According to PBE+D3(BJ), the (110) surface plane of chalcopyrite GaAgS2 (4.0 Å film) has an electron affinity of 3.75 eV.

According to rev-vdW-DF2, a 2D slab of rhombohedral InSe in R3m, rhombohedral (3 layers) has an electron affinity of 4.88 eV. Experimentally, InSe (layered, R3m) has an electron affinity of 4.45 eV (few layers).

At the PBEsol level, neutral Si_Ge in tetragonal Si2CGe in P-4m2, tetragonal (under -1% of biaxial strain in the (001) plane (on the ordered crystal's own axes), 32-atom cell) shows a density of states within about 0.4 eV of the Fermi level of 0.200 states/eV per atom.

At the RPBE level, the (010) surface of W2C in Pbcn (12.1 Å film) (remark: doubtful: it includes the strain energy of another functional's geometry) shows a surface energy of 3.10 J/m².

At the PBE level, the (100) surface plane of orthorhombic SnHfO4 in Cmmm, orthorhombic (10.1 Å film) shows an electron affinity of 6.41 eV.

According to PBE+D3(BJ), a sheet of Mg4H2O5 in P-3m1 (1 layer) has a cleavage energy of 0.75 J/m².

According to PBE, a 2D slab of PtSe2 has an ionization potential of 5.73 eV.

At the PBE level, the (100) surface plane of tetragonal Pd2LaGe2 in I4/mmm, tetragonal (4.3 Å film) (remark: doubtful: it includes the strain energy of another functional's geometry) shows a surface energy of 1.13 J/m².

At the GFN1-xTB (tight binding) level, monoclinic ordered Ge0.7Si0.3 in Cm, monoclinic shows a calculated widest gap near the Fermi level of 0.292 eV and a calculated gap between filled and empty levels of 0.292 eV.

At the PBEsol level, neutral C_N (site 2 of 3) in trigonal Mo2Nb2CN3 in P3m1, trigonal (32-atom cell) shows a mean outward shift of the defect site's first shell of neighbours of -0.001 Å and a largest shift of a host atom of 0.020 Å.

According to PBE, neutral V_Sb in cubic Li3SbTe4 in P-43m, cubic (32-atom cell, from the pure elements) has a formation energy of 0.90 eV.

At the PBE level, the (010) surface plane of orthorhombic GaIn2P2As in Imm2, orthorhombic (4.2 Å film) shows a surface energy of 0.44 J/m².